formula & symmetry & case & method & remark & result & measured \\
\hline
W$_2$MoS$_6$ & P3m1, #156 & - & HSE06@PBE & - & computed min. direct gap 2.050 eV & - \\
Cs$_2$Sn$_2$Cl$_3$Br$_3$ & P4mm, #99 & +1.6% uniaxial deformation along [100] & PBE & - & atomic volume 38.8 Å^3/atom & - \\
BaCaMn2O6 & P4/mmm & - & PBEsol & not the ground state & DOS at the Fermi level 0.255 states/eV per atom; electron spin polarization in an energy window around E$_F$ 99.54 %; highest spin magnetic moment among all atomic sites 2.654 μB & - \\
W3S4Se2 & - & sheet, +3% biaxial strain in its plane & PBEsol & doubtful & ionization potential 5.21 eV & - \\
Ba$_2$LaTaO$_6$ & C2/m, #12 & (001) biaxial strain, ε$_∥$ = +2%, ε$_⊥$ = 0 & PET-MAD-S 1.6 (machine-learned potential) & - & energy relative to the unstrained structure 10.35 meV per atom; average in-plane stress (tensile positive) 4.928 GPa & - \\
HfZrO4 & Pc & - & PBE & - & computed min. direct gap 4.154 eV & - \\
HfPtSi & Pnma, #62 & - & PET-OMAD-S (machine-learned potential) & - & atomic volume 15.8 Å^3/atom & volume 15.91 Å³/atom (diffraction) \\
WMo$_2$S$_6$ & Cm, #8 & +0.75% uniaxial deformation along [010] & GFN1-xTB (tight binding) & doubtful: it relaxed to a cell whose proportions differ from the given one's by over 8% & atomic volume 17.4 Å^3/atom & - \\
Cd$_6$Te$_5$Se & P31m, #157 & +0.8% biaxial strain parallel to (0001) & PBE & - & relative change in the (0001) interplanar spacing -0.597 % & - \\
sodium ferrite & C2/m, #12 & (001) biaxial strain, ε$_∥$ = +2%, ε$_⊥$ = 0 & CHGNet 0.3.0+D3(BJ) (machine-learned potential) & doubtful & energy relative to the unstrained structure 5.748 meV per atom; average in-plane stress (tensile positive) 4.358 GPa & - \\
lanthanum yttrium oxide & P3m1, #156 & +2.4% biaxial strain parallel to (0001) & HSE06@PBE & - & computed band gap 5.66 eV & - \\
In2GaAlSb4 & Pmm2 & +2% biaxial strain in the (001) plane & PBEsol+D3 & - & energy relative to the unstrained structure 5.086 meV per atom; average in-plane stress (tensile positive) 1.274 GPa & - \\
RbCuTiN$_2$ & P-4m2, #115 & +3% uniaxial deformation along [100] & r²SCAN & - & average electron effective mass 0.44 m₀ & - \\
Y2Sc3AlN6 & Cm & - & SCAN & - & average electron effective mass 0.28 m₀ & - \\
TaNbW$_2$O$_8$ & Cmm2, #35 & +2% biaxial strain parallel to (010) & r²SCAN & doubtful: the cells may differ in a second way, such as a distortion that only some of them made, so their differences needn't come from the stated change & atomic volume 11.8 Å^3/atom & - \\
La3TiO6 & P3m1 & - & SevenNet-l3i5 (machine-learned potential) & - & lowest zone-center optical phonon frequency (negative if imaginary) -148.9 cm^-1 & - \\